Computed values

r2SCAN+rVV10 run on Sr₂Cr₃As₂O₂ (I4̄m2, tetragonal), at a pressure of 8 GPa finished: volume = 15.3 Å³/atom
HSE06 run on wurtzite MgTe (P63mc), at 1 GPa finished: volume = 32.8 Å³/atom [observed: MgTe (P63mc) at ambient pressure: volume 32.42 Å³/atom (diffraction)]
HSE06 run on calcium iridium nickel phosphide CaIrNiP₂ (I4̄m2, tetragonal) finished: volume = 15.0 Å³/atom
MACE-MPA-0 (machine-learned potential) run on K₂MnCl₄Br₂ (I4/mmm, tetragonal) finished: volume = 29.2 Å³/atom
PET-MAD-S 1.6 (machine-learned potential) run on Zr₂PtAu intermetallic (P4/mmm, tetragonal) (remark: doubtful: it relaxed to a cell whose proportions differ from the given one's by over 8%) finished: volume = 19.2 Å³/atom
PET-OMat-S (machine-learned potential) run on TaOsFeZn (Imm2) finished: volume = 14.3 Å³/atom
PBEsol run on iron lead fluoride FePbF₆ (Fm3̄m, cubic) finished: volume = 18.6 Å³/atom
SevenNet-l3i5+D3(BJ) (machine-learned potential) run on YSbS₄ (P2/m, monoclinic) finished: volume = 22.6 Å³/atom
SevenNet-l3i5+D3(BJ) (machine-learned potential) run on barium tin fluoride BaSnF₆ (Cmme, orthorhombic) finished: volume = 15.1 Å³/atom
r2SCAN run on CrRh₂ intermetallic (Cmcm, orthorhombic) finished: volume = 12.9 Å³/atom
PBEsol+D3(BJ) run on ordered Rb₀.₅K₀.₅LiSe (P4mm, tetragonal), +3% isotropic strain within the (110) plane finished: volume = 24.6 Å³/atom
PBEsol run on Ta₄Cu₃ intermetallic (P6/mmm, hexagonal) finished: volume = 14.9 Å³/atom
r2SCAN run on orthorhombic LaInO₃ (Pnma, orthorhombic), under uniaxial strain of -1.5% in the [100] direction finished: volume = 14.0 Å³/atom [observed: unstrained LaInO3 (Pnma): volume 13.97 Å³/atom (295 K, diffraction)]
MS2 run on Cu₃In intermetallic (Pm3̄m, cubic) finished: volume = 13.6 Å³/atom
BEEF-vdW run on TaMoSe₂Te₂ (P3m1, trigonal) finished: volume = 25.4 Å³/atom
SCAN run on Hf2TiAl (P4/mmm) finished: volume = 18.5 Å³/atom
SG4 run on ordered In₀.₅Ga₀.₅As₀.₅Sb₀.₅ (Pmm2, orthorhombic), under uniaxial strain of -4.5% in the [100] direction finished: volume = 27.7 Å³/atom
PET-MAD-S 1.6 (machine-learned potential) run on Mg2TeH2 (I4/mmm) finished: volume = 14.8 Å³/atom
r2SCAN-L run on magnesium silver platinum antimonide Mg₄Ag₃PtSb₄ (P4̄3m, cubic) finished: volume = 22.6 Å³/atom
PBEsol run on ordered SnS₀.₂Se₀.₂Te₀.₆ (Cm, monoclinic) finished: volume = 28.4 Å³/atom
LDA run on lithium copper germanide LiCu₆Ge (P6̄m2, hexagonal) finished: volume = 11.4 Å³/atom
vdW-DF2 run on LiSePS (Pm, monoclinic) finished: volume = 21.9 Å³/atom
MACE-MPA-0 (machine-learned potential) run on titanium tantalum silicide Ti₂TaSi₃ (Pmmm, orthorhombic) finished: volume = 14.6 Å³/atom
PBEsol run on TiSiO₄ (I4₁/a, tetragonal) finished: volume = 8.8 Å³/atom
PBEsol run on molybdenum aluminum silicide Mo₃Al₂Si₄ (C2, monoclinic) finished: volume = 13.8 Å³/atom
HISS run on Sc4ZrTiIn6 (I4/mmm) finished: volume = 21.8 Å³/atom
r2SCAN run on LaAsO₃ (R3m, rhombohedral) finished: volume = 20.0 Å³/atom
HSE06 run on ordered In₀.₅Ga₀.₅P₀.₅As₀.₅ (P3m1, trigonal) finished: volume = 24.3 Å³/atom
HSEsol run on La₂NiSn₃ intermetallic (Pmm2, orthorhombic) finished: volume = 26.0 Å³/atom
PBEsol run on rubidium lithium cadmium sulfide RbLiCdS₂ (I4̄m2, tetragonal) finished: volume = 23.6 Å³/atom
r2SCAN run on ordered ZnS₀.₅Se₀.₅ (R3m, rhombohedral), +2% isotropic strain within the (0001) plane finished: volume = 21.7 Å³/atom
PET-OMat-S+D3(BJ) (machine-learned potential) run on PbCdBr₂I₂ (C2/m, monoclinic) finished: volume = 35.5 Å³/atom